| formula | space group | system | method | atomic volume [Å³/atom] | measured |
|---|---|---|---|---|---|
| H6 Hg1 Zr1 | #166 | - | DFT (PBE) | 8.2 | - |
| Cu2 Ni1 Pt1 | #12 | 3 GPa | PET-OMat-S (machine-learned potential) | 12.4 | - |
| Si8 Ti3 V1 | #21 | -1% (001) biaxial strain | DFT (PBEsol) | 13.2 | - |
| Ag2IBr | Imma | - | PET-OMAD-S (machine-learned potential) | 24.9 | - |
| Ta3Ge4Si2 | C222 | -2% uniaxial strain along [001] | DFT (PBEsol) | 15.1 | - |
| N4 O4 Ta3 V1 | #8 | under uniaxial strain of +1.5% in the [010] direction | DFT (PBEsol) | 13.0 | - |
| Au1 Cd4 Cu1 Sn4 | #5 | - | DFT (PBEsol) | 22.8 | - |
| wurtzite ZnS | P63mc | +2% biaxial strain in the (0001) plane | PET-OMat-S (machine-learned potential) | 20.8 | unstrained ZnS (P63mc): volume = 19.81 Å³/atom (diffraction) |
| ordered NaBr₀.₇₅Cl₀.₂₅ | #221 | - | DFT (PBEsol) | 24.9 | - |
| S4 Ti1 V1 | #164 | -0.8% (0001) biaxial strain | PBE+D3(BJ) | 16.8 | - |
| Mo1 N3 W2 | #139 | 2 GPa | r2SCAN meta-GGA | 10.2 | - |
| ordered Sn₀.₅Ge₀.₂₅Si₀.₂₅ | #115 | under uniaxial strain of +0.5% in the [110] direction | GFN1-xTB (tight binding) | 28.0 | - |
| Al1 C2 Si1 Ti4 | #6 | 10 GPa | DFT (PBE) | 12.7 | - |
| Ge3 V1 | #223 | - | r2SCAN+rVV10 | 16.3 | - |
| CuAu-I ordered In₀.₅Ga₀.₅As | #115 | - | MACE-MPA-0 (machine-learned potential) | 26.8 | - |
| In2TeSe | R3m | - | r2SCAN+rVV10 | 32.7 | - |
| Al4 Co15 | #123 | - | MEAM (force field) | 12.0 | - |
| F4 K1 Na1 Ni1 | #107 | -2.4% (001) biaxial strain | DFT (PBEsol) | 13.4 | - |
| Mo2 Si6 W1 | #21 | - | SevenNet-0 (machine-learned potential) | 13.6 | - |
| ordered Ta₀.₅Nb₀.₅Cr₂ | #216 | - | DFT (PBEsol) | 13.4 | - |
| Fe2 Ni1 | #139 | +1.6% (001) biaxial strain | DFT (PBE) | 11.6 | - |
| 1T-stannic selenide | #164 | - | r2SCAN+rVV10 | 26.4 | volume = 25.73 Å³/atom (diffraction) |
| cubic antiperovskite lithium oxide chloride | - | - | PET-OMAD-S+D3(BJ) (machine-learned potential) | 10.8 | - |
| Ge5 Si1 | #156 | +2.25% (112̄0) biaxial strain | MACE-MPA-0 (machine-learned potential) | 23.5 | - |
| As4 Ba1 Cd4 Sr1 | #164 | - | r2SCAN meta-GGA | 26.8 | - |
| SrIn2P2 | P63/mmc | -1.5% uniaxial strain along [0001] | MACE-MPA-0 (machine-learned potential) | 26.7 | unstrained SrIn2P2 (P63/mmc): volume = 25.86 Å³/atom (90 K, diffraction) |
| Al3 Cu1 Ni1 Ru3 | #38 | -0.5% (001) biaxial strain | DFT (PBEsol) | 12.7 | - |
| SrAl4 | I4/mmm | +3% biaxial strain in the (110) plane | PET-MAD-S 1.6 (machine-learned potential) | 23.1 | - |
| Hf2 O8 Ti1 Zr1 | #25 | 3 GPa | DFT-LDA | 10.2 | - |
| InGa3N3As | Cm | - | DFT (PBEsol) | 14.9 | - |
| Hf2Ti2TaN5 | Imm2 | - | MACE-MPA-0 (machine-learned potential) | 10.7 | - |
| Nb3 W3 Zn4 | #38 | -2.4% (010) biaxial strain | DFT (PBE) | 15.3 | - |